YIn4N5 (yttrium indium nitride) (I4/m) was studied in r2SCAN, where its density equals 7.842 g/cm³, its mean distance to the nearest neighbour equals 2.289 Å, its lattice constant a equals 7.404 Å, its lattice constant c equals 4.776 Å and its mean distance from the In site to its 6 nearest neighbours equals 2.348 Å. YIr2Si2 (yttrium iridium silicide) (I4/mmm) (at 6 GPa) was studied in r2SCAN, where its density of states within about 0.2 eV of the Fermi level equals 0.310 states/eV per atom. Pd2BaCSe (P4mm) (biaxially strained by +1% in the (100) plane) was studied in SCAN, where its density of states within about 0.2 eV of the Fermi level equals 0.334 states/eV per atom. SiO2 (P6_222) (uniaxially strained by +1% along [11-20]) was studied in PBE0@PBE, where its theoretical band gap equals 8.12 eV. In experiments on unstrained SiO2 (amorphous, fused silica), the band gap is 9.0 eV (298 K). Within PBEsol, a two-dimensional crystal of ordered Mo0.25W0.75Se2 (both in-plane lattice constants changed by +2%) is found to have an electron affinity of 3.87 eV. Within GFN1-xTB (tight binding), ordered MoSe0.75S1.25 (Cm) (biaxially strained by -2.4% in the (100) plane) (remark: doubtful: it relaxed to a cell whose proportions differ from the given one's by over 8%) is found to have a hole mass (harmonic mean over directions) of 1.404 m_e, an energy relative to the unstrained cell of 12.22 meV/atom and a mean in-plane stress, positive in tension of -4.529 GPa. MoP (P-6m2) (-2.4% uniaxial strain along [0001], other dimensions held) was studied in PBEsol (remark: without LO-TO splitting), where its highest zone-center phonon equals 432 cm⁻¹. When unstrained MoP (P-6m2) is measured, the highest zone-centre phonon is 409 cm⁻¹ (single crystal, Raman at room temperature). Within r2SCAN, spinel Ge3N4 (biaxially strained by +1.5% in the (001) plane) is found to have a theoretical smallest direct gap of 2.418 eV. Pb3Ge2 (lead germanide) (R-3m) was studied in rVV10, where its formation energy equals 0.20 eV per atom. MoWS2Se2 (Pm) (biaxially strained by -1% in the (001) plane) was studied in PBE+D3(BJ), where its electron effective mass equals 0.54 electron masses. Within PBEsol, ordered HgBr0.5I0.5 (I4mm) (biaxially strained by +1% in the (110) plane) is found to have a strain normal to the (110) plane of -0.517 %. Sc2AlInN4 (scandium aluminum indium nitride) (Imma) (Imma ordered phase, 46% dissimilar pairs) was studied in rev-vdW-DF2 (remark: doubtful: it includes the strain energy of another functional's geometry), where its formation energy equals -1.29 eV per atom.